## Ge3Sn2Si3 (space group Cm)
PBEsol results
cell volume per atom: 24.3 Å3/atom

## TiHfTaNbO8 (space group P-1)
SevenNet-0 (machine-learned potential) results
cell volume per atom: 12.0 Å3/atom

## Pb3SSe2 (space group Immm)
PBE results
cell volume per atom: 29.1 Å3/atom

## zinc-blende MgTe
PBEsol results
cell volume per atom: 33.3 Å3/atom
expt.: MgTe (P63mc): volume = 32.42 Å³/atom (diffraction)

## In6P5As (space group R3)
GFN1-xTB (tight binding) results
cell volume per atom: 26.9 Å3/atom

## ordered In0.5Ga0.5P (space group Pmc2_1)
PET-OMat-S (machine-learned potential) results
cell volume per atom: 23.5 Å3/atom

## low cristobalite (SiO2)
PBEsol results
cell volume per atom: 14.9 Å3/atom
expt.: volume = 14.27 Å³/atom (diffraction)

## RuCuAl4 (space group P2_1/m)
PBEsol results
cell volume per atom: 16.0 Å3/atom

## rhombohedral Sb (space group R-3m)
LDA results
cell volume per atom: 29.7 Å3/atom
expt.: volume = 29.99 Å³/atom (78 K, diffraction)

## Mn3Pd2Au (space group Cmmm)
PBEsol results
cell volume per atom: 14.7 Å3/atom

## CsGeBrCl2 (space group Cm)
LDA results
remark: doubtful
cell volume per atom: 28.9 Å3/atom

## TiTaO4 (space group I4_1md)
PBE results
cell volume per atom: 11.5 Å3/atom

## rock-salt RbF (space group Fm-3m)
PBEsol results
cell volume per atom: 22.1 Å3/atom
expt.: volume = 22.43 Å³/atom (diffraction)

## NiAl2In (space group P2/m)
vdW-DF-cx results
cell volume per atom: 16.6 Å3/atom

## Sr3Zn6AsP2Sb3 (space group P31m)
PET-OMAD-S (machine-learned potential) results
cell volume per atom: 23.4 Å3/atom

## rock-salt ScSb
PBE results
cell volume per atom: 25.4 Å3/atom
expt.: volume = 24.87 Å³/atom (diffraction)

## ZrSn2GeSi2N8 (space group Pm)
PBEsol results
cell volume per atom: 13.5 Å3/atom

## Hf4Si3GeO16 (space group P-43m)
PBE results
cell volume per atom: 23.9 Å3/atom

## AuSe (space group C2/m)
PBEsol results
cell volume per atom: 22.0 Å3/atom
expt.: volume = 23.02 Å³/atom (diffraction)

## Y3ScB8 (space group P6/mmm)
r2SCAN results
cell volume per atom: 11.7 Å3/atom

## ordered WTe1.5Se0.5 (space group P3m1)
LDA results
cell volume per atom: 23.2 Å3/atom

## AlN (space group Fm-3m)
PBEsol results
cell volume per atom: 8.3 Å3/atom
expt.: AlN (P63mc): volume = 10.43 Å³/atom (diffraction)

## HfSnS3Se (space group Cm)
LDA results
cell volume per atom: 22.3 Å3/atom

## ZnCdNi4O8 (space group F-43m)
MACE-MPA-0 (machine-learned potential) results
cell volume per atom: 10.8 Å3/atom